Computed values

* δ′-Ti2N in I4_1/amd, no. 141, under biaxial strain of +1.5% in the (001) plane: GGA-PBEsol unit-cell edge length a 4.170 angstrom, length of lattice vector c 8.698 angstrom, mass density 4.821 g/cm³, mean nearest-neighbour distance 2.020 angstrom, smallest first-neighbour distance of titanium 2.020 angstrom, longest center-to-vertex distance in the Ti coordination polyhedron 2.090 angstrom; vs experimental value: unstrained Ti2N (P42/mnm): density = 4.91 g/cm³ (X-ray density); unstrained Ti2N (delta', ThSi2 type, I41/amd): a = 4.198, c = 8.591 Å (298 K, composition about 38 at.% N)
* Ba2HgGa2O6 (barium mercury gallium oxide) in R-3m, no. 166: GGA-PBEsol unit-cell edge length a 5.960 angstrom, length of lattice vector c 18.20 angstrom, mass density 6.324 g/cm³, mean nearest-neighbour distance 1.998 angstrom
* Li2CuFeF7 (lithium copper iron fluoride) in Imma, no. 74: PBE+U unit-cell edge length a 7.320 angstrom, b-axis length 10.40 angstrom, length of lattice vector c 7.015 angstrom
* ScAlN2 (scandium aluminum nitride) in P3m1, no. 156, +3.6% strain applied along the [11-20] axis: GGA-PBE unit-cell edge length a 3.352 angstrom, length of lattice vector c 5.107 angstrom, mass density 3.272 g/cm³, mean nearest-neighbour distance 1.951 angstrom, smallest first-neighbour distance of scandium 2.035 angstrom, longest center-to-vertex distance in the Sc coordination polyhedron 2.169 angstrom
* In2TeS in Pmn2_1, no. 31: GGA-PBE unit-cell edge length a 4.251 angstrom, b-axis length 5.269 angstrom, length of lattice vector c 11.10 angstrom, mass density 5.198 g/cm³, mean nearest-neighbour distance 2.646 angstrom
* GeSiN2O in Cm, -1% biaxial strain in the (001) plane: GGA-PBEsol unit-cell edge length a 5.580 angstrom, b-axis length 9.020 angstrom, length of lattice vector c 5.005 angstrom, mass density 3.816 g/cm³, mean nearest-neighbour distance 1.708 angstrom, smallest first-neighbour distance of nitrogen 1.718 angstrom
* PbTiTa2Se8 in Cm, +1.6% biaxial strain in the (001) plane: GGA-PBEsol unit-cell edge length a 18.92 angstrom, b-axis length 5.072 angstrom, length of lattice vector c 6.812 angstrom, mass density 6.393 g/cm³, mean nearest-neighbour distance 2.470 angstrom, smallest first-neighbour distance of selenium 2.364 angstrom
* Y2TaNbO8 (yttrium tantalum niobium oxide) in C222, no. 21, +2.4% strain applied along the [001] axis: GGA-PBE unit-cell edge length a 5.609 angstrom, b-axis length 11.04 angstrom, length of lattice vector c 5.822 angstrom, mass density 5.340 g/cm³, mean nearest-neighbour distance 2.027 angstrom, smallest first-neighbour distance of yttrium 2.167 angstrom
* MgS (magnesium sulfide) in P6_3mc, no. 186, under biaxial strain of -0.75% in the (11-20) plane: GGA-PBEsol unit-cell edge length a 3.996 angstrom, length of lattice vector c 12.87 angstrom, mass density 2.088 g/cm³, mean nearest-neighbour distance 2.439 angstrom, smallest first-neighbour distance of sulfur 2.437 angstrom, longest center-to-vertex distance in the S coordination polyhedron 2.447 angstrom; vs experimental value: unstrained MgS (cubic, Fm-3m): density = 2.68 g/cm³ (theoretical density)
* alpha-GeSe in Pnma, +1.5% uniaxial strain along [001]: r2SCAN+rVV10 unit-cell edge length a 10.99 angstrom, b-axis length 3.783 angstrom, length of lattice vector c 4.603 angstrom, mass density 5.264 g/cm³, mean nearest-neighbour distance 2.558 angstrom, smallest first-neighbour distance of selenium 2.558 angstrom; vs experimental value: GeSe (Pnma): a = 10.818, b = 3.833, c = 4.388 Å (powder XRD, on the paper's own axes); unstrained GeSe (Pnma): density = 5.6 g/cm³
* Mn2Tc2O7 (manganese technetium oxide) in I4_1/amd, no. 141: PBE+U unit-cell edge length a 7.132 angstrom, length of lattice vector c 10.12 angstrom
* intermetallic HgIn in R-3m, no. 166, under biaxial strain of +1.2% in the (0001) plane: r²SCAN (remark: doubtful: the k-mesh, or the interpolation on it, may be too coarse) unit-cell edge length a 3.732 angstrom, length of lattice vector c 12.90 angstrom, mass density 10.09 g/cm³, mean nearest-neighbour distance 3.044 angstrom, smallest first-neighbour distance of mercury 3.044 angstrom, longest center-to-vertex distance in the Hg coordination polyhedron 3.044 angstrom; vs experimental value: unstrained HgIn (R-3m): a = 3.572, c = 13.168 Å (diffraction)
* LiAgGeO3 in Pmm2, no. 25, -0.5% strain applied along the [001] axis: GGA-PBE unit-cell edge length a 3.085 angstrom, b-axis length 10.69 angstrom, length of lattice vector c 5.085 angstrom, mass density 4.662 g/cm³, mean nearest-neighbour distance 1.870 angstrom, smallest first-neighbour distance of silver 2.236 angstrom
* ZnAl2P2I2 in R3m, no. 160, P = 3 GPa: rVV10 unit-cell edge length a 3.878 angstrom, length of lattice vector c 81.28 angstrom, mass density 4.096 g/cm³, mean nearest-neighbour distance 2.528 angstrom, smallest first-neighbour distance of aluminum 2.316 angstrom, longest center-to-vertex distance in the Al coordination polyhedron 2.931 angstrom
* DyV2Fe10 in Immm: GGA-PBE unit-cell edge length a 4.674 angstrom, b-axis length 8.417 angstrom, length of lattice vector c 8.495 angstrom
* AuCu3O2 in R-3m: GGA-PBEsol (remark: doubtful) unit-cell edge length a 5.959 angstrom, length of lattice vector c 8.036 angstrom, Au-site bond length averaged over the 2 nearest neighbours 2.041 angstrom
* Sn2GeSi2 in Imm2, no. 44, -1.2% strain applied along the [100] axis: r²SCAN unit-cell edge length a 4.102 angstrom, b-axis length 4.211 angstrom, length of lattice vector c 30.04 angstrom, mass density 4.687 g/cm³, mean nearest-neighbour distance 2.502 angstrom, smallest first-neighbour distance of tin 2.584 angstrom
* thortveitite-type In2Si2O7, under biaxial strain of +2.25% in the (100) plane: GGA-PBE unit-cell edge length a 6.612 angstrom, b-axis length 8.950 angstrom, length of lattice vector c 4.872 angstrom, mass density 4.716 g/cm³, mean nearest-neighbour distance 1.744 angstrom, smallest first-neighbour distance of indium 2.168 angstrom; vs experimental value: In2Si2O7 (C2/m): a = 6.626, b = 8.604, c = 4.707 Å (single crystal, 300 K, single-crystal X-ray diffraction, on the paper's own axes); unstrained In2Si2O7 (C2/m): density = 5112 kg/m³
* Al2O3 in Pna21, -1% biaxial strain in the (001) plane: r²SCAN unit-cell edge length a 4.788 angstrom, b-axis length 8.228 angstrom, length of lattice vector c 8.998 angstrom, mass density 3.821 g/cm³, mean nearest-neighbour distance 1.791 angstrom, smallest first-neighbour distance of oxygen 1.734 angstrom; vs experimental value: Al2O3 (Pna21): a = 4.834, b = 8.31, c = 8.935 Å (diffraction, on the paper's own axes); unstrained Al2O3 (κ, Pna21): density = 3.72 g/cm³
* chalcopyrite MgSiN2, +3% strain applied along the [110] axis: GGA-PBEsol unit-cell edge length a 4.689 angstrom, length of lattice vector c 7.762 angstrom, mass density 3.130 g/cm³, mean nearest-neighbour distance 1.843 angstrom, smallest first-neighbour distance of magnesium 2.107 angstrom, longest center-to-vertex distance in the Mg coordination polyhedron 2.122 angstrom; vs experimental value: unstrained MgSiN2 (Pna21): density = 3.12 g/cm³ (X-ray density, X-ray powder diffraction)
* Al2B3N3P2 in Cm, no. 8, P = 20 GPa: r²SCAN unit-cell edge length a 9.464 angstrom, b-axis length 2.969 angstrom, length of lattice vector c 7.355 angstrom, mass density 3.413 g/cm³, mean nearest-neighbour distance 1.671 angstrom, smallest first-neighbour distance of aluminum 1.829 angstrom
* Ga3AlN4 (gallium aluminum nitride) in Cm, no. 8: GGA-PBEsol unit-cell edge length a 11.66 angstrom, b-axis length 3.166 angstrom, length of lattice vector c 5.480 angstrom, mass density 5.435 g/cm³, mean nearest-neighbour distance 1.920 angstrom, conventional unit cell angle β 118.0 degrees
* MnFeAlAs (manganese iron aluminum arsenide) in P2_1, no. 4, +1% strain applied along the [100] axis: GGA-PBEsol unit-cell edge length a 4.671 angstrom, b-axis length 4.633 angstrom, length of lattice vector c 4.664 angstrom, mass density 7.007 g/cm³, mean nearest-neighbour distance 2.351 angstrom, smallest first-neighbour distance of manganese 2.361 angstrom
* h-BN, +1.5% strain applied along the [0001] axis: rev-vdW-DF2 unit-cell edge length a 2.510 angstrom, length of lattice vector c 6.646 angstrom, mass density 2.273 g/cm³, mean nearest-neighbour distance 1.449 angstrom, smallest first-neighbour distance of nitrogen 1.449 angstrom, longest center-to-vertex distance in the N coordination polyhedron 1.449 angstrom; vs experimental value: unstrained BN (hexagonal, P63/mmc): density = 2.27 g/cm³ (ceramic, sintered); unstrained BN (hexagonal, graphite-like (B12), P63/mmc): a = 2.51, c = 6.69 Å
* Ge2HfTiO6 in I4mm, no. 107, P = 6 GPa: r²SCAN unit-cell edge length a 5.448 angstrom, length of lattice vector c 8.270 angstrom, mass density 6.327 g/cm³, mean nearest-neighbour distance 1.950 angstrom, Ti-site bond length averaged over the 6 nearest neighbours 1.958 angstrom
* intermetallic Hf2Ag in I4/mmm, no. 139, P = 1.5 GPa: GGA-PBEsol unit-cell edge length a 3.166 angstrom, mass density 13.13 g/cm³, mean nearest-neighbour distance 2.954 angstrom, Hf-site bond length averaged over the 12 nearest neighbours 3.043 angstrom
* CsTiCl3 (cesium titanium chloride) in P6_3/mmc, no. 194, under biaxial strain of -0.5% in the (0001) plane: GGA-PBE unit-cell edge length a 7.603 angstrom, length of lattice vector c 5.667 angstrom, mass density 3.361 g/cm³, mean nearest-neighbour distance 2.747 angstrom, smallest first-neighbour distance of cesium 3.652 angstrom, longest center-to-vertex distance in the Cs coordination polyhedron 3.803 angstrom
* Al4PSb3 in Pmm2, no. 25, under biaxial strain of +2% in the (001) plane: GGA-PBEsol unit-cell edge length a 4.321 angstrom, b-axis length 8.661 angstrom, length of lattice vector c 5.838 angstrom, mass density 3.832 g/cm³, mean nearest-neighbour distance 2.543 angstrom, smallest first-neighbour distance of antimony 2.657 angstrom
* inverse spinel CdIn2O4 in Imma, no. 74, under biaxial strain of +1.5% in the (001) plane: GGA-PBEsol unit-cell edge length a 6.472 angstrom, b-axis length 6.675 angstrom, length of lattice vector c 9.043 angstrom, mass density 6.904 g/cm³, mean nearest-neighbour distance 2.127 angstrom, smallest first-neighbour distance of cadmium 2.288 angstrom; vs experimental value: unstrained CdIn2O4 (spinel, Fd-3m): density = 6.92 g/cm³ (powder)
* Cu2CdSnO4 (copper cadmium tin oxide) in C2/m, no. 12, under biaxial strain of -2.4% in the (100) plane: GGA-PBEsol unit-cell edge length a 11.90 angstrom, b-axis length 3.180 angstrom, length of lattice vector c 5.770 angstrom, mass density 6.510 g/cm³, mean nearest-neighbour distance 1.911 angstrom, smallest first-neighbour distance of tin 2.039 angstrom
* CrBr2 (chromium bromide) in P-1, no. 2, under biaxial strain of +1% in the (001) plane: PBE+D3(BJ) unit-cell edge length a 3.604 angstrom, b-axis length 3.928 angstrom, length of lattice vector c 6.148 angstrom, mass density 4.517 g/cm³, mean nearest-neighbour distance 2.522 angstrom, smallest first-neighbour distance of chromium 2.522 angstrom; vs experimental value: unstrained CrBr2 (monoclinic, C2/m): density = 4.356 g/cm³ (directly observed density)
* Na4CaCS in P-6m2: GGA-PBEsol unit-cell edge length a 4.493 angstrom, length of lattice vector c 8.608 angstrom, mass density 1.943 g/cm³, mean nearest-neighbour distance 2.680 angstrom, smallest first-neighbour distance of carbon 2.594 angstrom, longest center-to-vertex distance in the C coordination polyhedron 2.594 angstrom